Simulation summary

compound	space group	case	observed	method	result
Fe3RuV2O12	Cc	-	-	r2SCAN+U	heat of formation -1.80 eV per atom
HoPtSn	P-62m	-	-	r2SCAN	heat of formation -1.19 eV per atom
Nb2AsTe2	P-3m1	-	-	r2SCAN+D4	maximum local magnetic moment 0.10 μB; μ_0M 0.04 T; absolute spin polarisation at the Fermi level 50 %; energetic preference for ferromagnetism over the lowest-lying alternative ordering 3 meV per magnetic atom
In2VTe4	P-3m1	-	-	r2SCAN+rVV10	calculated bandgap 0.54 eV
Rb3Y2CrO6	C2/m	-	-	r2SCAN	D_calc 5.15 g/cm3; energy relative to competing phases 66 meV atom⁻¹; atomization energy per atom 5.18 eV per atom
Be2As2O7	P-3	-	-	HSE06	calculated direct gap E_g^dir 6.07 eV
SnSiO3	R3m	-	-	PBE	volume per atom 10.4 Å³/atom
Ba2NdFeO5	P2_1/c	-	-	r2SCAN+U	volume per atom 17.4 Å³/atom
Sr2Co2O5	Pmc2_1	-	-	HSE06	calculated bandgap 2.69 eV
CsAg3Se2	C2/m	-	-	HSE06	calculated bandgap 0.98 eV
ilmenite-type LiAsO3	R-3	-	LiAsO3 (C2/c): density = 3.66 g/cm³ (single crystal, pycnometry)	HSE06	calculated direct gap E_g^dir 6.22 eV; D_calc 4.53 g/cm3; energy relative to competing phases -23 meV atom⁻¹
HfGa3	Pm-3m	nonmagnetic calculation	HfGa3 (I4/mmm): formation enthalpy = -169.6 kJ/mol (298 K, direct synthesis calorimetry)	PBE	heat of formation -0.34 eV per atom